With r2SCAN+U, we obtain for monoclinic beryllium manganese oxide (Be2MnO4) (C2/m) a net magnetic moment μ of 0.00 Bohr magnetons per atom. Calculations on Ruddlesden–Popper K2La2Ti3O10 with GGA-PBE yield a density ρ of 4.78 g cm⁻³, an energy relative to competing phases of -1 meV/atom and a cohesive energy per atom of 6.39 eV/atom. With HSE, we obtain for monoclinic rubidium sodium vanadium oxide (RbNaV2O6) (C2/c) a calculated E_g of 4.85 eV. With r²SCAN, we obtain for LaRu2Al2B (P4/mmm) a formation enthalpy of -0.68 eV/atom. With r2SCAN+rVV10, we obtain for Rb2PdI4 (P4/mmm) a formation enthalpy of -1.07 eV/atom. With GGA-PBE, we obtain for modderite (CoAs) a formation enthalpy of -0.28 eV/atom. Experiment gives it a formation enthalpy of -13.6 kcal/mol (CoP type, 298 K). Calculations on antiperovskite Sr3SbN with GGA-PBE yield a net magnetic moment μ of 0.00 Bohr magnetons per atom. With r2SCAN+rVV10, we obtain for soda niter (NaNO3) a formation enthalpy of -1.05 eV/atom. In experiments on it, the formation enthalpy is -467.85 kJ/mol (298 K). Calculations on rhombohedral iron indium oxide (FeInO3) (R3m) with r2SCAN+U+rVV10 yield a volume of 11.7 Å³ per atom. Measurements on FeInO3 (P63/mmc) find a volume of 11.67 Å³/atom (296 K, diffraction). With GGA-PBE, we obtain for CoBe (Pm-3m) an elastic shear modulus of 121 GPa and an elastic modulus of 302 GPa. Calculations on monoclinic copper tin bromide (Cu2SnBr6) (Cm) with r2SCAN+rVV10 yield a formation enthalpy of -0.55 eV/atom. With r²SCAN, we obtain for tetragonal europium iridium phosphide (EuIr3P) (I4mm) a maximum on-site magnetic moment of 6.50 μ_B, a μ_0M_s of 0.82 T, a Fermi-level spin polarization magnitude of 41 % and an energy of the lowest non-ferromagnetic order relative to the ferromagnetic state of 30 meV per magnetic atom. Calculations on tetragonal vanadium sulfide (V5S4) (I4/m) with PBEsol+DMFT at 600 K with a fixed double counting, paramagnetic yield a paramagnetic DMFT band gap of 0.0 eV, a mass renormalisation factor within DMFT of 1.3, a γ_DMFT per f.u. of 18.8 mJ/(mol K²), a largest instantaneous local magnetic moment along one axis from DMFT of 1.86 μ_B and a largest persistent on-site moment along one axis in the paramagnetic DMFT solution of 0.2 μ_B. Calculations on orthorhombic NaTcO(PO4) (Pna21) with r²SCAN yield a maximum on-site magnetic moment of 1.29 μ_B, a μ_0M_s of 0.00 T and an energy of the lowest non-ferromagnetic order relative to the ferromagnetic state of -304 meV per magnetic atom. With GGA-PBE, we obtain for hexagonal Mn3Co3As2S (P-62m) a maximum on-site magnetic moment of 2.78 μ_B, a μ_0M_s of 0.90 T, a Fermi-level spin polarization magnitude of 54 % and an energy of the lowest non-ferromagnetic order relative to the ferromagnetic state of 61 meV per magnetic atom. Calculations on monoclinic Hg2As3Br (C2/c) with r2SCAN+D3 yield a formation enthalpy of -0.21 eV/atom. Calculations on Li5Ta4Ir9Al2 (R3m) with GGA-PBE yield a density ρ of 14.71 g cm⁻³, an energy relative to competing phases of 32 meV/atom, a cohesive energy per atom of 6.27 eV/atom and a density of states at the Fermi energy of 0.35 per eV per atom. With r2SCAN+rVV10, we obtain for hexagonal rubidium silver selenide (RbAgSe) (P63/mmc) a density ρ of 5.23 g cm⁻³, an energy relative to competing phases of -21 meV/atom and a cohesive energy per atom of 3.03 eV/atom. With HSE, we obtain for triclinic BaIn2SiS6 (P1) a calculated direct band gap of 3.43 eV. Calculations on Tl3TaTe4 (I-43m) with PBE0 yield a calculated E_g of 2.67 eV. Calculations on orthorhombic MnHF (Pmn21) with r²SCAN yield a density ρ of 3.73 g cm⁻³, an energy relative to competing phases of 67 meV/atom and a cohesive energy per atom of 3.55 eV/atom. Calculations on beta-HfMo2O8 with r2SCANh yield a formation enthalpy of -2.53 eV/atom. With r2SCAN+D4, we obtain for orthorhombic (C8H12N2)(Br2) (Immm) a net magnetic moment μ of 0.00 Bohr magnetons per atom. Calculations on orthorhombic lead platinum sulfide (PbPtS3) (Pnma) with r2SCAN+rVV10 yield a formation enthalpy of -0.51 eV/atom.